First-principles data

Q: What does GW (G0W0@PBE) give for rhombohedral Mg<sub>2</sub>AsI (R3m, rhombohedral) ((0001) in-plane biaxial strain of +3%)?
A: The calculated minimum direct energy gap is 1.561 eV.

Task: estimate the HSE06@PBE result for a two-dimensional structure of GeBi<sub>2</sub>Te<sub>4</sub>.
Answer: calculated minimum direct energy gap 1.049 eV

Q: What does PBEsol give for hexagonal WSi2 (P6222) (remark: doubtful: the gap is so narrow that the bands may be crossed or inverted)?
A: The calculated minimum direct energy gap is 0.679 eV.

Task: estimate the HSE06@PBE result for Ge4SSe2Te (Pm) (+2.25% shear strain between [100] and [010]).
Answer: calculated minimum direct energy gap 1.086 eV

Task: estimate the PBE0@PBE result for tetragonal zinc tetraphosphide (P4<sub>1</sub>2<sub>1</sub>2, tetragonal) (-1.2% [100] uniaxial strain).
Answer: calculated minimum direct energy gap 1.983 eV

Q: What does TPSS give for orthorhombic GeSc<sub>2</sub>SeTe<sub>3</sub> (Imm2, orthorhombic)?
A: The calculated minimum direct energy gap is 0.443 eV.

Task: estimate the PBE+D3(BJ) result for hexagonal InGaO<sub>3</sub> (P6<sub>3</sub>/mmc, hexagonal).
Answer: calculated minimum direct energy gap 1.523 eV
Measurements on InGaO3 (β-Ga2O3 type, C2/m) find a band gap of 3.3 eV (approximate).

Task: estimate the HSE06 result for B3 zinc(II) oxide.
Answer: calculated minimum direct energy gap 2.450 eV
Measurements on it find a band gap of 3.27 eV (zinc blende).

Task: estimate the PBEsol result for cubic BaZrO3 (Pm-3m) (+1.2% uniaxial strain along [111]).
Answer: calculated minimum direct energy gap 3.264 eV
As measured, unstrained BaZrO3 (cubic perovskite, Pm-3m) has a smallest direct gap of 5.3 eV (Gamma-Gamma).

Q: What does PBE0@PBE give for a two-dimensional structure of tungsten disulphide (at the lattice parameters of WSe<sub>2</sub>)?
A: The calculated minimum direct energy gap is 2.395 eV.

Q: What does optB88-vdW give for LiAlS2 (R3m)?
A: The calculated minimum direct energy gap is 1.621 eV.

Q: What does LDA give for trigonal Ga<sub>4</sub>TeSe<sub>3</sub> (P-3m1, trigonal) (shear strain of +6.75% between the [11-20] and [0001] directions)?
A: The calculated minimum direct energy gap is 0.429 eV.

Task: estimate the PBE0@PBE result for HfSnO4 (Cmmm) (on the lattice of HfGeO4).
Answer: calculated minimum direct energy gap 6.081 eV

Q: What does PBE give for Al3GaN4 (C2/m) (at 6 GPa)?
A: The calculated minimum direct energy gap is 3.411 eV.
Experiment gives Al0.75Ga0.25N (alloy, wurtzite, P63mc) a band gap of 5.25 eV (film, 300 K, deep-UV photoluminescence).

Task: estimate the PBE result for double perovskite barium zinc tungstate.
Answer: calculated minimum direct energy gap 3.197 eV

Task: estimate the HSE06@PBE result for orthorhombic Zn<sub>2</sub>NBr (Pnma, orthorhombic).
Answer: calculated minimum direct energy gap 3.070 eV
In experiments on Zn2NBr (Pna21), the band gap is 3.28 eV.

Task: estimate the PBEsol result for trigonal YSc<sub>4</sub>BN<sub>6</sub> (P3m1, trigonal) (at the lattice parameters of YGa<sub>4</sub>BN<sub>6</sub>).
Answer: calculated minimum direct energy gap 2.721 eV

Task: estimate the HSEsol result for trigonal GeBi<sub>3</sub>SbTe<sub>7</sub> (P3m1, trigonal).
Answer: calculated minimum direct energy gap 0.589 eV

Q: What does HSEsol give for rhombohedral antimony(III) sulfide (R-3m, rhombohedral)?
A: The calculated minimum direct energy gap is 0.492 eV.
Measurements on Sb2S3 (Pnma) find a smallest direct gap of 1.72 eV (single crystal, optical absorption).

Task: estimate the optB88-vdW result for monoclinic GaAl<sub>7</sub>P<sub>8</sub> (Pm, monoclinic) (under uniaxial strain of +2% in the [010] direction, other dimensions fixed).
Answer: calculated minimum direct energy gap 1.703 eV

Q: What does B3PW91 give for cubic CsBaI<sub>3</sub> (Pm-3m, cubic)?
A: The calculated minimum direct energy gap is 4.925 eV.

Q: What does r2SCAN+rVV10 give for orthorhombic Pb<sub>3</sub>SO<sub>6</sub> (Cmcm, orthorhombic)?
A: The calculated minimum direct energy gap is 3.133 eV.

Q: What does PBEsol give for rhombohedral SnSiC<sub>2</sub> (R3m, rhombohedral) ((0001) in-plane biaxial strain of +1.6%)?
A: The calculated minimum direct energy gap is 2.150 eV.

Q: What does GFN1-xTB (tight binding) give for 3R-molybdenum diselenide ((0001) in-plane biaxial strain of -0.5%) (remark: doubtful: it relaxed to a cell whose proportions differ from the given one's by over 8%)?
A: The calculated minimum direct energy gap is 1.258 eV.
When unstrained MoSe2 (P63/mmc) is measured, the smallest direct gap is 1.47 eV (single crystal, optical absorption).

Q: What does PBEsol give for trigonal GeSiC<sub>2</sub> (P3m1, trigonal)?
A: The calculated minimum direct energy gap is 2.997 eV.

Q: What does HSEsol give for monoclinic GeSi<sub>3</sub> (C2/m, monoclinic) (at a pressure of 2 GPa)?
A: The calculated minimum direct energy gap is 1.384 eV.

Q: What does HSE06@PBE give for cubic KSrHfBiO<sub>6</sub> (F-43m, cubic)?
A: The calculated minimum direct energy gap is 2.970 eV.

Task: estimate the PBE result for Na2OsO4 (P-62m) (-2.4% biaxial strain in the (0001) plane).
Answer: calculated minimum direct energy gap 0.350 eV

Q: What does GW (G0W0@PBE) give for trigonal Mo<sub>2</sub>S<sub>3</sub>Se (P3m1, trigonal) (-1% [1-100] uniaxial strain) (remark: doubtful)?
A: The calculated minimum direct energy gap is 1.795 eV.

Q: What does PBEsol+D3 give for rutile MgF2 (P42/mnm) (+0.8% uniaxial strain along [110])?
A: The calculated minimum direct energy gap is 6.930 eV.
Measurements on unstrained MgF2 (P42/mnm) find a band gap of 12.2 eV.

Q: What does HSE06@PBE give for a two-dimensional structure of Bi<sub>3</sub>SbSe<sub>6</sub>?
A: The calculated minimum direct energy gap is 1.546 eV.

Q: What does LDA give for In3Ga2AlN6 (Cm) (-1% uniaxial strain along [001])?
A: The calculated minimum direct energy gap is 0.598 eV.